Calculated properties

[HSE06 hybrid DFT] Cs2TaOBr5 in I4mm, no. 107, at 3 GPa: calculated lowest direct bandgap = 2.896 eV
[EAM (force field)] CoPt7 in I4/mmm, +1.6% biaxial strain in the (001) plane, other dimensions held: energy difference ΔE with respect to the unstrained lattice = 13.71 meV atom⁻¹, half-trace of the in-plane stress tensor (compression negative) = 9.059 GPa
[r2SCAN meta-GGA] Sc3VN4 in P2/c: heat of formation = -1.96 eV atom⁻¹
[DFT (PBEsol)] LiNi5 in Cmmm, no. 65: heat of formation = 0.04 eV atom⁻¹
[PET-MAD-S 1.6 (machine-learned potential)] BaMgNH in P63mc, no. 186: compression modulus = 51 GPa
[SevenNet-l3i5 (machine-learned potential)] Ir3Pt9Al4 in Amm2: cell volume per atom = 14.9 A^3/atom
[rev-vdW-DF2] Co2S in Cmcm, no. 63, at 2 GPa: calculated electronic band gap = 0.00 eV
[TASK] ordered CdS0.25Se0.75 in Pmm2, no. 25, on the lattice of Hg4SSe3: conduction-band effective mass = 0.16 m_e
[OFR2] hexagonal Ni3Sn, at 4 GPa: cell volume per atom = 12.2 A^3/atom [experiment: Ni3Sn (P63/mmc) at ambient pressure: volume 12.89 Å³/atom (diffraction)]
[rigid-ion Morse (force field)] akimotoite (magnesium metasilicate) in R-3, no. 148, -3% uniaxial strain along [1-100]: cell volume per atom = 9.2 A^3/atom [experiment: unstrained MgSiO3 (R-3): volume 8.75 Å³/atom (diffraction)]
[SOGGA] SrIrRhO6 in P-31m: D(E) averaged from about 0.4 eV below to about 0.4 eV above EF = 0.731 states/eV per atom, spin polarization near EF = 2.83 %, largest atomic spin magnetic moment = 0.376 μ_B
[DFT-LDA] C20H20S2 in P-1, no. 2, at 2 GPa: calculated electronic band gap = 2.58 eV